Simulation summary

RuCoSi2 (110) (P4/mmm), d_slab = 4.1 Å; RPBE; work function φ: 4.71 eV
NiAs, (11-20) film, about 7 Å thick, with Fe for the outermost Ni; PBEsol; work function φ: 4.95 eV
h-zirconium ruthenium phosphide (10-10), d_slab = 16.7 Å; PBEsol; work function φ: 3.56 eV
Ti2HfCN2 (010) (Imm2), d_slab = 4.3 Å; PBEsol; work function φ: 2.81 eV
ThNi, slab cut parallel to the (100) plane, thickness ≈ 14 Å, Hf substituted for the outermost Th; PBEsol; work function φ: 3.33 eV
Pt (Fm-3m), (110) surface, 7.0 Å film; LDA; work function φ: 5.49 eV [measured: work function 5.4 eV ((110) face)]
PdSn4 (Ccce), (001) surface, 9.8 Å film; PBE; work function φ: 4.27 eV
calcium magnesium silicide (11-20) (P-6m2), d_slab = 6.9 Å; PBEsol; work function φ: 3.73 eV
rhodium(III) oxide (0001) (R-3c), d_slab = 4.6 Å; LDA; work function φ: 5.21 eV
CaCd3, slab cut parallel to the (111) plane, thickness ≈ 13 Å, Bi substituted for the outermost Ca; revPBE; work function φ: 3.66 eV
TaSnSe4 (P2/m), 2D slab, N = 2 layers; rev-vdW-DF2; work function φ: 5.61 eV
NaGa4, slab cut parallel to the (100) plane, thickness ≈ 8 Å, Al substituted for the outermost Ga; PBEsol; work function φ: 3.86 eV
3R-niobium disulfide, 2D slab, 1-layer slab; LDA; work function φ: 6.33 eV
IrCoSi2, slab cut parallel to the (001) plane, approximately 9 Å thick; WC; work function φ: 4.78 eV
Ni2GeSi (Pmn21), (100) surface, 10.2 Å film; PBE; work function φ: 4.68 eV
CoPtNi (100) (Imm2), d_slab = 5.3 Å; PBE; work function φ: 4.75 eV
TaNb2C3 (P-3m1), (10-10) surface, 10.9 Å film; PBE; work function φ: 4.11 eV
fluorite-type cobalt disilicide (111), d_slab = 12.3 Å; PBE; work function φ: 4.99 eV [measured: CoSi2 (Fm-3m): work function 4.62 eV (polycrystal)]
TiMoN2, slab cut parallel to the (10-10) plane, thickness ≈ 7 Å, C substituted for the outermost N; r2SCAN; work function φ: 4.42 eV
InVO3 (001) (Pnma), d_slab = 7.8 Å; PBEsol; work function φ: 4.00 eV
Rb2SbCl6 (Fm-3m), (111) surface, 5.8 Å film; PBEsol; work function φ: 5.24 eV
ZrMoN2 (P-6m2), (11-20) surface, 6.0 Å film; LDA; work function φ: 3.49 eV
MoSi3C4 (11-20) (P3m1), d_slab = 4.6 Å; r2SCAN+rVV10; work function φ: 4.95 eV
rutile-type iridium oxide (100), d_slab = 9.1 Å; PBE; work function φ: 6.26 eV
Cu, (111) film, about 8 Å thick, with Co for the outermost Cu; PBE; work function φ: 5.23 eV
rock-salt ZrN (Fm-3m), (001) surface, 13.7 Å film; r2SCAN+SOC; work function φ: 2.12 eV [measured: ZrN (Fm-3m): work function 3.9 eV]
MoPBr (P63mc), 2D slab, N = 2 layers; HSE03 (remark: doubtful: the step to a band edge, which was taken from another method's bands, may not hold here); work function φ: 6.21 eV
ordered Zr0.5Ti0.5Si2 (001) (P2/c), d_slab = 4.3 Å; vdW-DF-C09 (remark: doubtful); work function φ: 3.52 eV
CaBe2Ge2 (100) (P4/nmm), d_slab = 8.1 Å; PBE; work function φ: 3.88 eV
ZrS (P4/nmm), (110) surface, 5.1 Å film; RPBE; work function φ: 3.04 eV
molybdenum (111) (Im-3m), d_slab = 4.5 Å; PBE (remark: doubtful); work function φ: 3.87 eV [measured: work function 4.55 eV (bcc, single crystal, (111) face)]
cadmium iodide, S substituting for I (S_I) in a sheet, biaxial strain ε∥ = +1%, S doping level 12.5%; LDA; work function φ: 6.42 eV